Relaxed structures from a DFT study of Cd on Ge's site in GeSe2 (I-42d)

They can include metastable forms and reference structures, such as a clean host or a free molecule. Learned potentials proposed many of the starting structures, and made any amorphous part.

A periodic cell (CdGe15Se32, charge -2), relaxed in r2SCAN+rVV10:
48
Lattice="-11.5864 0 0 0 -11.5864 0 -5.7932 -5.7932 9.6418" pbc="T T T"
Ge -5.789 -11.589 0.014
Se -9.924 -9.939 1.245
Se -7.243 -7.261 1.181
Se -1.386 -7.246 1.244
Se -10.223 -4.339 1.236
Se -4.349 -4.331 1.178
Se -1.661 -1.584 1.234
Se -7.226 -1.456 1.228
Se -4.364 -10.161 1.265
Ge -11.418 -8.669 2.392
Ge -5.797 -8.676 2.427
Ge -11.771 -2.89 2.37
Ge -5.801 -2.921 2.422
Se -10.198 -13.056 3.489
Se -12.97 -10.118 3.511
Se -4.303 -7.251 3.583
Se -7.281 -4.348 3.594
Se -4.402 -13.123 3.729
Se -7.201 -10.067 3.729
Se -10.137 -7.184 3.749
Se -13.04 -4.393 3.716
Ge -14.401 -8.708 4.746
Ge -8.768 -2.874 4.742
Ge -8.67 -8.613 4.909
Ge -14.507 -2.981 4.901
Se -7.306 -12.971 5.887
Se -4.284 -10.168 5.915
Se -12.964 -7.24 5.897
Se -10.206 -4.337 5.904
Se -13.041 -13.072 6.045
Se -10.145 -10.103 6.053
Se -7.252 -7.188 6.145
Se -4.325 -4.418 6.143
Ge -14.48 -11.588 7.199
Ge -8.709 -11.597 7.2
Ge -8.695 -5.608 7.237
Ge -14.46 -5.967 7.251
Se -13.023 -16.012 8.397
Se -7.394 -15.713 8.367
Se -15.935 -13.015 8.398
Se -13.051 -10.157 8.445
Se -7.239 -10.18 8.396
Se -15.734 -7.44 8.426
Se -10.121 -7.15 8.399
Se -10.11 -13.038 8.468
Cd -17.366 -17.355 9.636
Ge -11.587 -11.593 9.64
Ge -5.797 -11.596 9.639

A periodic cell (CdGe15Se32), relaxed in r2SCAN+rVV10 with forces of up to 0.17 eV/Å left:
48
Lattice="-11.5864 0 0 0 -11.5864 0 -5.7932 -5.7932 9.6418" pbc="T T T"
Ge -5.779 -11.585 0.091
Ge -11.583 -5.792 0.088
Ge -5.804 -5.805 0.132
Se -10.708 -10.759 1.19
Se -1.46 -7.297 1.23
Se -10.132 -4.273 1.208
Se -0.905 -0.818 1.158
Se -4.356 -10.149 1.331
Se -7.241 -7.276 1.316
Se -4.357 -4.348 1.315
Se -7.229 -1.443 1.289
Ge -11.733 -8.913 2.396
Ge -11.462 -2.649 2.357
Ge -5.815 -8.74 2.538
Ge -5.783 -2.859 2.509
Se -13.069 -4.059 3.35
Se -10.089 -7.524 3.362
Se -9.985 -12.954 3.673
Se -4.376 -12.934 3.685
Se -13.174 -10.212 3.718
Se -7.226 -10.247 3.72
Se -7.177 -4.315 3.75
Se -4.401 -7.281 3.761
Ge -14.415 -14.325 4.788
Ge -8.744 -8.826 4.824
Ge -8.736 -14.518 4.893
Ge -14.461 -8.669 4.94
Se -12.773 -7.208 5.737
Se -10.38 -4.406 5.726
Se -4.055 -4.443 5.924
Se -7.486 -7.15 5.969
Se -12.959 -13.032 6.114
Se -7.326 -13.03 6.106
Se -4.296 -10.18 6.135
Se -10.205 -10.149 6.124
Ge -14.109 -5.851 7.129
Ge -9.016 -5.723 7.152
Ge -14.445 -11.617 7.325
Ge -8.736 -11.579 7.33
Cd -5.733 -5.633 8.032
Se -7.761 -15.782 8.348
Se -15.463 -7.328 8.269
Se -12.931 -15.9 8.488
Se -15.922 -13.043 8.533
Se -13.031 -10.169 8.548
Se -7.243 -10.147 8.52
Se -10.202 -7.269 8.503
Se -10.15 -13.023 8.553

A periodic cell (CdGe15Se32, charge -1, atomic moments summing to 0.7 μB), relaxed in r2SCAN+rVV10:
48
Lattice="-11.5864 0 0 0 -11.5864 0 -5.7932 -5.7932 9.6418" pbc="T T T"
Ge -5.792 -11.553 0.025
Cd -0.072 -11.574 0.001
Ge -5.796 -5.807 0.001
Se -7.232 -7.273 1.192
Se -1.415 -7.252 1.221
Se -10.203 -4.368 1.207
Se -4.364 -4.339 1.187
Se -1.671 -1.706 1.164
Se -7.216 -1.425 1.244
Se -4.356 -10.145 1.285
Se -9.989 -10.009 1.273
Ge -11.484 -8.683 2.39
Ge -11.743 -2.965 2.376
Ge -5.784 -2.888 2.426
Ge -5.789 -8.663 2.46
Se -10.219 -13.073 3.467
Se -4.28 -13.077 3.638
Se -12.996 -10.119 3.563
Se -4.309 -7.231 3.63
Se -7.234 -4.323 3.619
Se -7.209 -10.067 3.733
Se -10.152 -7.187 3.684
Se -13.031 -4.434 3.734
Ge -8.78 -2.881 4.733
Ge -14.42 -8.688 4.795
Ge -8.7 -8.614 4.884
Ge -14.474 -2.972 4.89
Se -7.324 -12.996 5.903
Se -10.217 -4.36 5.877
Se -13.027 -13.04 6.027
Se -10.156 -10.105 6.039
Se -4.303 -10.14 5.99
Se -12.979 -7.242 5.974
Se -7.283 -7.184 6.122
Se -4.33 -4.381 6.123
Ge -14.478 -11.602 7.224
Ge -8.716 -11.581 7.197
Ge -8.732 -5.632 7.23
Ge -14.464 -5.896 7.276
Se -7.197 -10.174 8.349
Se -13.036 -15.956 8.43
Se -7.432 -15.716 8.367
Se -15.937 -13.049 8.398
Se -15.763 -7.404 8.426
Se -10.149 -7.153 8.416
Se -10.102 -13.036 8.463
Se -13.065 -10.16 8.474
Ge -5.801 -11.62 9.619

A periodic cell (CdGe31Se64, charge -2), relaxed in r2SCAN+rVV10:
96
Lattice="0 -11.5864 -9.6418 -11.5864 0 -9.6418 11.5864 0 -9.6418" pbc="T T T"
Se -1.4 -10.098 -25.364
Ge -2.853 -8.71 -24.137
Se -4.32 -10.122 -22.911
Se 1.478 -10.118 -22.896
Se -1.458 -7.238 -22.902
Ge 2.899 -11.577 -21.696
Se -7.221 -10.189 -20.559
Se -1.455 -10.154 -20.493
Se 4.321 -10.149 -20.45
Se -4.366 -7.224 -20.51
Se 1.438 -7.199 -20.495
Se -1.471 -4.347 -20.488
Ge -5.811 -11.571 -19.284
Ge -0.005 -11.585 -19.282
Ge -0.006 -5.768 -19.274
Se -4.376 -10.129 -18.065
Se 1.429 -10.134 -18.077
Se 7.234 -10.131 -18.069
Se -7.261 -7.26 -18.137
Se -1.446 -7.254 -18.108
Se 4.356 -7.224 -18.058
Se -4.348 -4.314 -18.142
Se -9.967 -9.948 -18.018
Se 1.379 -4.355 -18.008
Se -1.618 -1.603 -18.02
Ge -11.439 -8.659 -16.866
Ge -5.813 -8.659 -16.885
Ge -0.013 -8.681 -16.874
Ge 5.789 -8.693 -16.865
Ge -5.793 -2.919 -16.885
Ge -0.154 -2.901 -16.87
Se -1.465 -10.1 -15.666
Se 4.337 -10.126 -15.663
Se 1.453 -7.268 -15.663
Se 7.238 -7.265 -15.65
Se -4.336 -7.204 -15.742
Se -7.272 -4.373 -15.744
Se 4.34 -4.307 -15.657
Se 1.392 -1.467 -15.72
Se -7.227 -10.064 -15.617
Se -4.376 -1.509 -15.626
Se -10.188 -7.159 -15.493
Se -1.409 -4.408 -15.508
Ge -2.957 -8.672 -14.486
Ge -8.64 -2.901 -14.482
Ge 2.847 -2.86 -14.501
Ge 2.867 -8.729 -14.43
Ge -8.681 -8.62 -14.427
Ge -2.917 -2.951 -14.439
Se -4.42 -10.178 -13.422
Se -7.174 -1.395 -13.425
Se -1.51 -7.211 -13.309
Se 4.313 -7.23 -13.283
Se -10.084 -4.357 -13.294
Se 1.445 -4.329 -13.27
Se 7.261 -4.338 -13.273
Se -1.487 -1.454 -13.267
Se 4.313 -1.452 -13.269
Se 1.474 -10.177 -13.202
Se -7.212 -7.245 -13.17
Se -4.382 -4.324 -13.175
Ge -2.92 -11.432 -12.052
Ge 2.878 -5.783 -12.071
Ge 8.688 -5.793 -12.06
Ge -8.67 -0.135 -12.056
Ge -2.909 -0.004 -12.058
Ge -8.671 -5.768 -12.031
Ge -2.921 -5.803 -12.039
Se -1.632 -9.958 -10.899
Se 1.446 -7.227 -10.863
Se -1.45 -4.368 -10.859
Se 4.341 -4.353 -10.869
Se -9.957 -1.604 -10.898
Se 1.441 -1.429 -10.856
Se 7.216 -1.381 -10.916
Se -4.314 -7.246 -10.779
Se -7.278 -4.324 -10.771
Se -4.335 -1.429 -10.814
Ge 5.781 -5.788 -9.65
Cd 0.003 -11.57 -9.644
Ge -5.793 -5.785 -9.634
Ge -0.006 -5.801 -9.638
Ge 5.805 -0.001 -9.64
Se 1.435 -4.319 -8.47
Se -1.39 -7.207 -8.361
Se -4.356 -4.345 -8.415
Se -7.238 -1.436 -8.42
Se -1.439 -1.445 -8.429
Se 4.364 -1.441 -8.423
Ge -5.791 -2.878 -7.221
Ge 0.002 -2.899 -7.227
Se -1.466 -4.308 -6.013
Se 1.451 -1.476 -6.02
Se -4.345 -1.446 -6.012
Ge -2.874 -2.843 -4.778
Se -1.479 -1.39 -3.557

A periodic cell (CdGe31Se64), relaxed in r2SCAN+rVV10:
96
Lattice="0 -11.5864 -9.6418 -11.5864 0 -9.6418 11.5864 0 -9.6418" pbc="T T T"
Se 0.899 -10.789 -27.504
Ge -0.194 -8.883 -26.436
Se -1.666 -10.122 -25.08
Ge 2.847 -8.775 -24.173
Se 1.447 -10.155 -22.853
Se -4.415 -10.098 -22.774
Se -1.474 -7.18 -22.827
Ge -2.93 -11.582 -21.667
Ge -2.848 -5.677 -21.616
Se -7.285 -10.263 -20.539
Se 4.345 -10.106 -20.501
Se -4.274 -7.176 -20.462
Se 1.461 -7.162 -20.511
Se -1.346 -4.217 -20.487
Se -1.486 -10.156 -20.437
Ge 5.827 -11.509 -19.295
Ge -5.799 -5.806 -19.282
Ge 0.088 -5.669 -19.279
Se -7.282 -7.294 -18.187
Se -4.333 -4.311 -18.18
Se -4.417 -10.219 -18.115
Se 1.441 -10.126 -18.087
Se 7.241 -10.021 -18.094
Se 4.351 -7.194 -18.119
Se -1.372 -7.127 -18.102
Se 1.526 -4.196 -18.089
Se -0.9 -0.813 -17.886
Ge -5.882 -8.762 -16.963
Ge 0.016 -8.641 -16.911
Ge 5.786 -8.613 -16.871
Ge 5.771 -2.977 -16.879
Ge 0.17 -2.711 -16.81
Se -4.436 -7.253 -15.857
Se -7.167 -4.357 -15.857
Se -7.385 -10.221 -15.833
Se -1.472 -10.067 -15.762
Se -10.212 -7.415 -15.817
Se -1.393 -4.18 -15.825
Se -4.226 -1.392 -15.826
Se 4.354 -10.082 -15.71
Se 1.455 -7.229 -15.658
Se 7.149 -7.158 -15.577
Se 4.408 -4.435 -15.593
Se 1.646 -1.48 -15.447
Ge -2.986 -8.644 -14.61
Ge 2.894 -8.693 -14.479
Ge -2.861 -2.83 -14.53
Ge 8.561 -8.573 -14.31
Ge 3.011 -3.017 -14.311
Se -4.532 -10.112 -13.581
Se -7.058 -1.516 -13.593
Se -1.539 -7.131 -13.492
Se -10.088 -4.451 -13.467
Se 1.567 -10.336 -13.388
Se -7.26 -7.309 -13.395
Se -4.346 -4.271 -13.374
Se 4.312 -7.309 -13.185
Se 1.461 -4.406 -13.176
Se 7.261 -4.284 -13.19
Se -1.46 -1.437 -13.222
Se 4.399 -1.499 -13.12
Ge -3.085 -11.4 -12.217
Ge -8.664 -5.825 -12.176
Ge -2.946 -5.766 -12.175
Ge -8.492 -0.221 -12.243
Ge 2.837 -5.911 -11.971
Ge 2.914 -0.014 -12.012
Se -9.834 -1.681 -11.07
Se -1.868 -9.85 -11.014
Se -4.382 -7.223 -10.981
Se -7.231 -4.358 -10.987
Cd 0.08 -11.405 -10.919
Se -1.487 -4.436 -10.855
Se -4.367 -1.485 -10.878
Se 7.28 -1.337 -10.864
Se 1.338 -7.371 -10.838
Se 4.264 -4.423 -10.81
Se 1.455 -1.443 -10.804
Ge -5.805 -5.789 -9.739
Ge -5.848 -0.091 -9.667
Ge -0.109 -5.93 -9.632
Ge -0.009 -0.003 -9.621
Se 1.346 -4.464 -8.465
Se -4.369 -4.388 -8.483
Se -7.271 -1.564 -8.462
Se 4.384 -1.375 -8.458
Se -1.547 -7.397 -8.431
Se -1.458 -1.467 -8.446
Ge -0.038 -2.953 -7.264
Ge 5.857 -2.84 -7.319
Se -4.388 -1.499 -6.074
Se 1.451 -1.533 -6.106
Se -1.487 -4.348 -6.011
Ge 2.962 -2.971 -4.966
Ge -2.915 -2.873 -4.831
Se -1.559 -1.283 -3.708

A periodic cell (CdGe31Se64, charge -1, atomic moments summing to 0.7 μB), relaxed in r2SCAN+rVV10:
96
Lattice="0 -11.5864 -9.6418 -11.5864 0 -9.6418 11.5864 0 -9.6418" pbc="T T T"
Se -1.399 -10.115 -25.365
Ge -2.863 -8.724 -24.138
Se -4.316 -10.15 -22.917
Se 1.472 -10.129 -22.912
Se -1.461 -7.254 -22.914
Ge 2.897 -11.581 -21.703
Se -7.217 -10.197 -20.541
Se -1.448 -10.162 -20.498
Se 4.32 -10.145 -20.465
Se -4.358 -7.231 -20.518
Se 1.449 -7.235 -20.511
Se -1.445 -4.366 -20.521
Ge -0.003 -5.804 -19.3
Ge 5.786 -5.806 -19.268
Se -4.343 -4.326 -18.152
Se 7.22 -10.159 -18.05
Se -4.364 -10.136 -18.081
Se 1.435 -10.142 -18.074
Se -9.991 -9.95 -18.055
Se -7.254 -7.255 -18.148
Se -1.444 -7.267 -18.115
Se 4.348 -7.249 -18.056
Se 1.39 -4.38 -18.041
Se -1.62 -1.649 -18.045
Ge -11.475 -8.656 -16.871
Ge -5.811 -8.669 -16.911
Ge -0.012 -8.694 -16.875
Ge 5.782 -8.705 -16.852
Ge -5.781 -2.921 -16.899
Ge -0.124 -2.946 -16.88
Ge 5.792 -2.902 -16.861
Se -7.261 -10.079 -15.673
Se -1.467 -10.117 -15.671
Se -4.351 -7.219 -15.736
Se -7.241 -4.376 -15.73
Se 4.333 -4.329 -15.659
Se -4.335 -1.519 -15.65
Se 1.384 -1.49 -15.727
Se 4.334 -10.14 -15.649
Se 1.438 -7.278 -15.646
Se 7.237 -7.274 -15.65
Se -10.184 -7.167 -15.524
Se -1.42 -4.436 -15.535
Ge -2.964 -8.693 -14.499
Ge -8.628 -2.902 -14.493
Ge 2.851 -2.878 -14.501
Ge 2.865 -8.735 -14.427
Ge -8.69 -8.633 -14.442
Ge -2.901 -2.971 -14.433
Se -4.441 -10.168 -13.407
Se -7.163 -1.417 -13.4
Se -1.511 -7.267 -13.27
Se 4.31 -7.245 -13.273
Se -10.078 -4.338 -13.275
Se 1.444 -4.341 -13.273
Se 7.261 -4.339 -13.277
Se -1.472 -1.475 -13.267
Se 4.31 -1.446 -13.292
Se 1.474 -10.201 -13.203
Se -7.215 -7.243 -13.208
Se -4.374 -4.357 -13.19
Ge -2.957 -11.467 -12.064
Ge 2.88 -5.789 -12.071
Ge 8.688 -5.802 -12.077
Ge -8.652 -0.126 -12.055
Ge -2.895 -0.02 -12.059
Ge -8.669 -5.787 -12.033
Ge -2.923 -5.823 -12.023
Se -1.673 -9.97 -10.88
Se 1.427 -7.231 -10.878
Se -1.457 -4.372 -10.86
Se 4.338 -4.351 -10.875
Se -9.945 -1.62 -10.882
Se 1.451 -1.438 -10.857
Se 7.202 -1.398 -10.905
Se -4.335 -7.267 -10.784
Se -7.266 -4.343 -10.784
Se -4.327 -1.451 -10.827
Ge 5.786 -5.789 -9.67
Ge -0.004 -5.797 -9.642
Ge -5.792 -0.007 -9.647
Ge 0.004 -0.005 -9.644
Ge 5.783 -0.004 -9.641
Se 1.439 -4.332 -8.461
Se -1.402 -7.219 -8.388
Se -4.361 -4.361 -8.419
Se -1.431 -1.452 -8.433
Se 4.355 -1.452 -8.421
Se -7.229 -1.444 -8.418
Ge 0.007 -2.902 -7.225
Se -1.448 -4.317 -6.004
Se -4.349 -1.457 -6.024
Se 1.456 -1.476 -6.015
Ge -2.879 -2.856 -4.796
Se -1.494 -1.387 -3.571
Cd -0.016 -0.005 -0.019

A periodic cell (CdGe15Se32), relaxed in HSE06:
48
Lattice="-11.5864 0 0 0 -11.5864 0 -5.7932 -5.7932 9.6418" pbc="T T T"
Ge -5.783 -11.585 0.094
Ge -11.592 -5.793 0.091
Ge -5.799 -5.805 0.136
Se -10.711 -10.794 1.219
Se -1.435 -7.339 1.207
Se -10.162 -4.249 1.195
Se -0.898 -0.792 1.191
Se -4.361 -10.158 1.33
Se -7.231 -7.28 1.311
Se -4.368 -4.344 1.319
Se -7.229 -1.437 1.292
Ge -11.723 -8.937 2.4
Ge -11.461 -2.631 2.366
Ge -5.811 -8.739 2.527
Ge -5.788 -2.859 2.502
Se -10.087 -7.539 3.357
Se -13.072 -4.038 3.351
Se -9.968 -12.967 3.671
Se -4.392 -12.952 3.692
Se -13.19 -10.197 3.716
Se -7.21 -10.222 3.732
Se -4.414 -7.284 3.756
Se -7.167 -4.307 3.75
Ge -14.433 -14.34 4.793
Ge -8.736 -8.808 4.824
Ge -14.476 -8.658 4.94
Ge -8.724 -2.94 4.892
Se -12.78 -7.224 5.75
Se -10.363 -4.404 5.737
Se -4.05 -4.477 5.908
Se -7.488 -7.136 5.959
Se -12.99 -13.048 6.128
Se -7.333 -13.032 6.094
Se -4.292 -10.172 6.126
Se -10.185 -10.125 6.137
Ge -14.1 -5.851 7.124
Ge -9.011 -5.73 7.152
Ge -14.445 -11.605 7.321
Ge -8.738 -11.584 7.317
Cd -5.731 -5.624 8.065
Se -15.48 -7.297 8.264
Se -7.752 -15.804 8.357
Se -12.901 -15.91 8.463
Se -15.918 -13.007 8.535
Se -13.019 -10.18 8.544
Se -7.249 -10.174 8.51
Se -10.236 -7.256 8.476
Se -10.141 -13.012 8.56

A periodic cell (CdGe15Se32, charge -1, net moment 1 μB), relaxed in HSE06:
48
Lattice="-11.5864 0 0 0 -11.5864 0 -5.7932 -5.7932 9.6418" pbc="T T T"
Ge -5.796 -11.563 0.025
Cd -0.072 -11.555 0.004
Ge -5.796 -5.802 0.004
Se -7.215 -7.268 1.196
Se -1.403 -7.26 1.217
Se -10.217 -4.36 1.199
Se -4.371 -4.339 1.189
Se -1.637 -1.71 1.17
Se -7.216 -1.431 1.24
Se -4.369 -10.144 1.268
Se -9.998 -10.004 1.263
Ge -11.476 -8.677 2.39
Ge -11.727 -2.974 2.398
Ge -5.786 -2.888 2.413
Ge -5.787 -8.672 2.452
Se -10.211 -13.087 3.481
Se -4.259 -13.101 3.607
Se -12.992 -10.093 3.563
Se -4.313 -7.248 3.623
Se -7.24 -4.298 3.617
Se -7.212 -10.052 3.727
Se -10.17 -7.196 3.709
Se -13.035 -4.424 3.738
Ge -14.429 -8.691 4.792
Ge -8.776 -2.881 4.75
Ge -8.703 -8.617 4.878
Ge -14.477 -2.974 4.891
Se -7.332 -12.986 5.901
Se -10.209 -4.361 5.879
Se -13.047 -13.05 6.033
Se -10.146 -10.105 6.035
Se -4.292 -10.138 5.991
Se -12.99 -7.251 5.967
Se -7.307 -7.182 6.113
Se -4.313 -4.39 6.124
Ge -14.482 -11.599 7.222
Ge -8.712 -11.573 7.195
Ge -8.736 -5.634 7.232
Ge -14.461 -5.905 7.271
Se -13.04 -15.979 8.428
Se -7.434 -15.734 8.372
Se -15.932 -13.031 8.406
Se -7.204 -10.181 8.367
Se -15.771 -7.388 8.438
Se -10.147 -7.143 8.42
Se -10.105 -13.007 8.458
Se -13.06 -10.174 8.463
Ge -5.803 -11.62 9.622

A periodic cell (CdGe15Se32, charge -2), relaxed in HSE06:
48
Lattice="-11.5864 0 0 0 -11.5864 0 -5.7932 -5.7932 9.6418" pbc="T T T"
Ge -5.793 -11.59 0.011
Se -9.953 -9.954 1.25
Se -7.215 -7.265 1.181
Se -1.366 -7.253 1.238
Se -10.234 -4.337 1.228
Se -4.371 -4.333 1.182
Se -1.63 -1.589 1.235
Se -7.215 -1.462 1.222
Se -4.379 -10.158 1.256
Ge -11.417 -8.665 2.399
Ge -5.79 -8.679 2.433
Ge -11.766 -2.904 2.378
Ge -5.802 -2.915 2.426
Se -10.197 -13.077 3.489
Se -12.97 -10.092 3.518
Se -4.299 -7.263 3.587
Se -7.283 -4.324 3.598
Se -4.4 -13.128 3.728
Se -7.196 -10.051 3.732
Se -10.139 -7.179 3.744
Se -13.033 -4.39 3.727
Ge -8.775 -2.877 4.749
Ge -14.403 -8.705 4.756
Ge -8.679 -8.612 4.892
Ge -14.507 -2.983 4.888
Se -7.326 -12.98 5.896
Se -4.269 -10.176 5.913
Se -12.973 -7.24 5.897
Se -10.195 -4.343 5.908
Se -13.062 -13.075 6.039
Se -10.127 -10.102 6.047
Se -7.284 -7.19 6.135
Se -4.302 -4.42 6.136
Ge -14.48 -11.591 7.2
Ge -8.707 -11.589 7.2
Ge -14.452 -5.963 7.25
Ge -8.701 -5.614 7.242
Se -13.027 -16.018 8.401
Se -7.39 -15.731 8.362
Se -15.932 -12.999 8.407
Se -13.051 -10.171 8.442
Se -7.24 -10.183 8.396
Se -15.738 -7.414 8.423
Se -10.117 -7.141 8.413
Se -10.111 -13.018 8.461
Cd -17.371 -17.357 9.631
Ge -11.587 -11.592 9.635
Ge -5.8 -11.591 9.637

A periodic cell (CdGe15Se32, charge -1, net moment 1 μB), relaxed in HSE06:
48
Lattice="-11.5864 0 0 0 -11.5864 0 -5.7932 -5.7932 9.6418" pbc="T T T"
Cd -0.065 -11.524 0.057
Se -4.371 -4.359 1.147
Se -4.393 -10.127 1.223
Se -7.21 -7.266 1.157
Se -1.37 -7.238 1.236
Se -10.199 -4.333 1.202
Se -1.643 -1.764 1.206
Se -7.199 -1.433 1.222
Se -9.997 -9.992 1.31
Ge -5.797 -8.665 2.431
Ge -11.449 -8.649 2.429
Ge -5.739 -2.872 2.371
Ge -11.697 -3.004 2.46
Se -10.193 -13.075 3.493
Se -4.116 -13.117 3.513
Se -12.976 -10.087 3.563
Se -4.307 -7.261 3.601
Se -7.172 -4.248 3.631
Se -7.203 -10.036 3.724
Se -10.169 -7.152 3.749
Se -12.984 -4.482 3.781
Ge -8.73 -14.436 4.763
Ge -14.458 -8.726 4.782
Ge -8.681 -8.583 4.87
Ge -14.437 -3.018 4.899
Se -7.292 -12.95 5.903
Se -4.315 -10.219 5.924
Se -10.153 -4.331 5.892
Se -13.042 -13.067 6.039
Se -10.109 -10.078 6.038
Se -13.054 -7.278 5.982
Se -7.281 -7.169 6.117
Se -4.335 -4.383 6.105
Ge -14.486 -11.608 7.204
Ge -8.681 -11.54 7.199
Ge -8.696 -5.619 7.245
Ge -14.519 -5.93 7.28
Se -13.074 -15.997 8.408
Se -7.426 -15.723 8.409
Se -15.914 -13.039 8.42
Se -10.065 -13.004 8.435
Se -13.059 -10.178 8.432
Se -7.164 -10.162 8.38
Se -15.844 -7.386 8.441
Se -10.133 -7.137 8.395
Ge -11.596 -17.356 9.625
Ge -17.36 -11.615 9.631
Ge -11.585 -11.607 9.599

A periodic cell (CdGe15Se32), relaxed in DD-RSH-CAM:
48
Lattice="-11.5864 0 0 0 -11.5864 0 -5.7932 -5.7932 9.6418" pbc="T T T"
Ge -5.783 -11.585 0.088
Ge -11.592 -5.794 0.084
Ge -5.798 -5.805 0.129
Se -10.717 -10.796 1.222
Se -1.421 -7.342 1.206
Se -10.176 -4.247 1.194
Se -0.894 -0.789 1.194
Se -4.372 -10.16 1.332
Se -7.219 -7.278 1.313
Se -4.38 -4.344 1.321
Se -7.218 -1.436 1.294
Ge -11.723 -8.942 2.406
Ge -11.461 -2.627 2.369
Ge -5.811 -8.739 2.533
Ge -5.79 -2.859 2.51
Se -13.072 -4.036 3.345
Se -10.085 -7.54 3.352
Se -9.967 -12.967 3.67
Se -4.393 -12.953 3.695
Se -13.193 -10.2 3.715
Se -7.207 -10.221 3.735
Se -4.414 -7.283 3.753
Se -7.167 -4.311 3.751
Ge -14.432 -14.341 4.787
Ge -8.736 -8.807 4.819
Ge -14.476 -8.658 4.933
Ge -8.722 -2.938 4.887
Se -12.787 -7.224 5.745
Se -10.355 -4.404 5.73
Se -4.036 -4.477 5.91
Se -7.502 -7.131 5.959
Se -13.003 -13.048 6.13
Se -7.343 -13.029 6.095
Se -4.279 -10.171 6.125
Se -10.173 -10.124 6.138
Ge -14.097 -5.856 7.129
Ge -9.017 -5.725 7.158
Ge -14.445 -11.603 7.329
Ge -8.738 -11.584 7.324
Cd -5.729 -5.624 8.062
Se -15.47 -7.303 8.265
Se -7.764 -15.802 8.36
Se -12.897 -15.91 8.457
Se -15.916 -13.009 8.536
Se -13.018 -10.176 8.545
Se -7.25 -10.173 8.511
Se -10.241 -7.257 8.472
Se -10.141 -13.015 8.56

A periodic cell (CdGe15Se32, charge -1, net moment 1 μB), relaxed in DD-RSH-CAM:
48
Lattice="-11.5864 0 0 0 -11.5864 0 -5.7932 -5.7932 9.6418" pbc="T T T"
Ge -5.796 -11.564 0.018
Cd -0.073 -11.548 0.003
Se -7.205 -7.267 1.196
Se -1.392 -7.259 1.218
Se -10.229 -4.357 1.195
Se -4.381 -4.34 1.189
Se -1.638 -1.732 1.177
Se -7.207 -1.431 1.239
Se -4.381 -10.143 1.265
Se -9.996 -9.996 1.275
Ge -11.47 -8.671 2.4
Ge -11.723 -2.984 2.418
Ge -5.785 -2.887 2.415
Ge -5.788 -8.672 2.459
Se -10.213 -13.087 3.486
Se -4.247 -13.103 3.596
Se -12.988 -10.089 3.564
Se -4.313 -7.247 3.622
Se -7.24 -4.295 3.617
Se -7.21 -10.053 3.728
Se -10.172 -7.19 3.719
Se -13.037 -4.433 3.745
Ge -8.775 -2.881 4.749
Ge -14.431 -8.692 4.787
Ge -8.702 -8.617 4.871
Ge -14.475 -2.976 4.889
Se -7.342 -12.978 5.897
Se -10.207 -4.357 5.874
Se -13.058 -13.051 6.037
Se -10.137 -10.102 6.035
Se -4.283 -10.143 5.987
Se -12.998 -7.254 5.963
Se -7.321 -7.18 6.112
Se -4.303 -4.392 6.124
Ge -14.484 -11.598 7.227
Ge -8.712 -11.568 7.2
Ge -8.742 -5.63 7.23
Ge -14.458 -5.908 7.273
Se -13.042 -15.98 8.428
Se -7.445 -15.73 8.363
Se -15.929 -13.033 8.407
Se -7.203 -10.177 8.37
Se -15.769 -7.396 8.427
Se -10.145 -7.143 8.418
Se -10.104 -13.005 8.457
Se -13.06 -10.174 8.462
Ge -11.589 -11.595 9.64
Ge -5.803 -11.623 9.616

A periodic cell (CdGe15Se32, charge -2), relaxed in DD-RSH-CAM:
48
Lattice="-11.5864 0 0 0 -11.5864 0 -5.7932 -5.7932 9.6418" pbc="T T T"
Ge -5.794 -11.59 0.01
Se -7.209 -7.265 1.181
Se -1.361 -7.253 1.235
Se -10.236 -4.337 1.227
Se -4.377 -4.333 1.184
Se -1.63 -1.6 1.241
Se -7.211 -1.462 1.221
Se -4.384 -10.157 1.255
Se -9.953 -9.951 1.258
Ge -11.416 -8.66 2.403
Ge -5.789 -8.679 2.435
Ge -11.766 -2.911 2.383
Ge -5.802 -2.912 2.427
Se -10.2 -13.084 3.493
Se -12.968 -10.085 3.521
Se -4.298 -7.267 3.589
Se -7.283 -4.319 3.597
Se -4.4 -13.13 3.729
Se -7.194 -10.047 3.733
Se -10.139 -7.175 3.746
Se -13.032 -4.394 3.731
Ge -14.402 -8.703 4.758
Ge -8.775 -2.879 4.751
Ge -8.681 -8.611 4.887
Ge -14.505 -2.983 4.884
Se -7.332 -12.981 5.898
Se -4.264 -10.177 5.912
Se -12.972 -7.24 5.896
Se -10.197 -4.343 5.905
Se -13.068 -13.076 6.038
Se -10.123 -10.1 6.045
Se -7.294 -7.188 6.132
Se -4.295 -4.421 6.131
Ge -14.48 -11.591 7.2
Ge -8.706 -11.586 7.2
Ge -14.447 -5.962 7.246
Ge -8.707 -5.614 7.24
Se -13.028 -16.02 8.403
Se -7.398 -15.73 8.356
Se -15.931 -12.996 8.408
Se -13.05 -10.175 8.443
Se -7.241 -10.184 8.396
Se -15.731 -7.414 8.416
Se -10.116 -7.14 8.416
Se -10.111 -13.013 8.458
Cd -5.786 -17.358 9.63
Ge -11.586 -11.592 9.634
Ge -5.8 -11.59 9.636
